DFT results

BiMgRb in P4/nmm, #129 by r2SCAN → mean electron mass 0.10 m_e
GeSi4C4Sn in I-4 by AM05+SOC (remark: doubtful: it includes the strain energy of another functional's geometry) → energy of formation 0.18 eV/atom
Ag2NiSnTe4 in I-42m, #121 by MS0 (remark: doubtful: it includes the strain energy of another functional's geometry) → energy of formation -0.10 eV/atom
ZnCN2 (zinc cyanamide) in R-3m, #166 by SCAN+rVV10 → volume 10.4 Å³/atom; vs observed: ZnCN2 (I-42d): volume = 13.16 Å³/atom (293 K, diffraction)
Ga2Ni4TiY in P-6m2, #187 by SevenNet-l3i5 (machine-learned potential) → lowest optical phonon at the zone centre (negative if imaginary) 68.52 cm⁻¹
CdSSe2TeZn3 in Cm, #8 by vdW-DF3-opt1 → hole mass (harmonic mean over directions) 0.216 m_e
K3LiO2 in Ibam by r2SCAN → energy of formation -1.28 eV/atom
Ag2CdSnTe4 in I-42m, #121 by r2SCAN+SOC → volume 34.0 Å³/atom
FeLiO3 in R-3, #148 by HSE06 → net moment 0.00 μB/atom
ordered Sr0.5Ca0.5O in P4/mmm, #123, at 4 gigapascals by PBEsol → lowest optical phonon at the zone centre (negative if imaginary) 153.0 cm⁻¹, mean lattice thermal conductivity at 300 K 10.02 W/(m K), lattice thermal conductivity across the c axis at 300 K 10.48 W/(m K), lattice thermal conductivity along the c axis at 300 K 9.099 W/(m K), mean lattice thermal conductivity at 300 K with a single isotope of each element 10.10 W/(m K)
CHfSiTi in Pmn21, #31 by PET-MAD-S 1.6 (machine-learned potential) (remark: doubtful: it relaxed to a cell whose proportions differ from the given one's by over 8%) → energy of formation -0.59 eV/atom
Rh2Ru in Immm, #71 by HSE06 → density of states within about 0.2 eV of the Fermi level 0.653 states/eV per atom, mean Fermi velocity 6.716 10⁵ m/s